{"compound": "Cs₃Br₂I", "space_group": "P-3m1", "system": "at the lattice parameters of Cs₃Cl₂I", "method": "WC", "theoretical band gap [eV]": 4.1}
{"compound": "K₄Na₂PBi", "space_group": "P-6m2", "method": "WC", "formation energy [eV/atom]": -0.3}
{"compound": "ZrSe2", "space_group": "P63mc", "system": "on the lattice of TiSe2", "method": "r2SCAN+rVV10", "remark": "without LO-TO splitting", "highest zone-center phonon frequency [cm-1]": 299}
{"compound": "RhSi₂", "space_group": "Fm-3m", "method": "DFT (LDA)", "volume [Å³/atom]": 15}
{"compound": "InAl₄PAs₄", "space_group": "R3m", "system": "biaxially strained by +1% in the (0001) plane", "method": "DFT-HSE06", "theoretical band gap [eV]": 1.6}
{"compound": "Sr₂OIBr", "space_group": "Ima2", "system": "biaxially strained by -0.75% in the (100) plane", "method": "r2SCANh", "theoretical band gap [eV]": 4.8}
{"compound": "Y₃S₂", "space_group": "R-3m", "method": "DFT-PBEsol", "elastic constant C33 [GPa]": 128.8, "elastic constant C44 [GPa]": 44.79, "Poisson's ratio (Hill average)": 0.282, "longitudinal speed of sound in a polycrystal [km/s]": 5.246, "transverse speed of sound in a polycrystal [km/s]": 2.890, "elastic Debye temperature [K]": 335.9}
{"compound": "CsBrF₂", "space_group": "P6₃/mmc", "method": "CAM-B3LYP+SOC", "theoretical smallest direct gap [eV]": 7.938}
{"compound": "HfSn₂S₄Se₂", "space_group": "Cm", "method": "rVV10", "bulk modulus [GPa]": 34}
{"compound": "NaPdO₆Br", "space_group": "P312", "method": "DFT-r2SCAN", "static dielectric constant": 9}
{"compound": "WSi", "space_group": "P4/nmm", "method": "DFT-r2SCAN", "lowest optical phonon at the zone centre (negative if imaginary) [cm⁻¹]": 173.6}
{"compound": "CaHfPt₂", "space_group": "P4/mmm", "method": "DFT-PBEsol", "formation energy [eV/atom]": -1.0}
{"compound": "SrCaTi2F10", "space_group": "C2", "method": "DFT-HSE06", "density [g/cm³]": 3.095, "mean distance to the nearest neighbour [Å]": 2.007, "lattice constant a [Å]": 9.275, "lattice constant b [Å]": 6.725, "lattice constant c [Å]": 7.840, "β of the conventional cell [°]": 114.9}
{"compound": "LiTiIrSn", "space_group": "F-43m", "method": "DFT-r2SCAN", "mean electronic relative permittivity": 17.77, "long-wavelength refractive index (mean over directions)": 4.215, "birefringence (extraordinary less ordinary index)": 0.000}
{"compound": "ZrSi₂C₃", "space_group": "Imm2", "method": "DFT (LDA)", "formation energy [eV/atom]": 0.0}
{"compound": "CsMgSbBr6", "space_group": "P312", "method": "r2SCAN+D3(BJ)", "volume [Å³/atom]": 39}
{"compound": "AgAuN4Te2", "space_group": "P-1", "system": "-0.75% uniaxial strain along [010]", "method": "rVV10", "volume [Å³/atom]": 26}
{"compound": "chromium diarsenide (CrAs₂)", "space_group": "Pnnm", "method": "DFT-HSE06", "remark": "not the ground state; doubtful: the cell isn't fully relaxed", "theoretical band gap [eV]": 0.0}
{"compound": "Al₅Bi₂As₂Sb", "space_group": "R3m", "method": "DFT-r2SCAN", "hole mass (harmonic mean over directions) [m_e]": 0.134}
{"compound": "ZnTe", "space_group": "P63mc", "system": "at 4 GPa", "method": "Stillinger-Weber (force field)", "lowest optical phonon at the zone centre (negative if imaginary) [cm⁻¹]": 31.42}
{"compound": "TaTi₂AlB₈", "space_group": "P6/mmm", "method": "HISS+SOC", "density of states within about 0.4 eV of the Fermi level [states/eV per atom]": 0.159}
{"compound": "magnesium monosulfide (MgS)", "space_group": "P4₂/mnm", "system": "biaxially strained by +1% in the (110) plane", "method": "DFT-r2SCAN", "volume [Å³/atom]": 24, "experiment": "unstrained MgS (Fm-3m): volume = 17.61 Å³/atom (diffraction)"}
{"compound": "HgCdSeTe", "space_group": "I2₁2₁2₁", "method": "DFT-r2SCAN", "volume [Å³/atom]": 32}
{"compound": "K₄SeSO₆", "space_group": "P3m1", "system": "biaxially strained by -2% in the (0001) plane", "method": "MS0", "energy relative to the unstrained cell [meV/atom]": 3.483, "mean in-plane stress, positive in tension [GPa]": -1.302}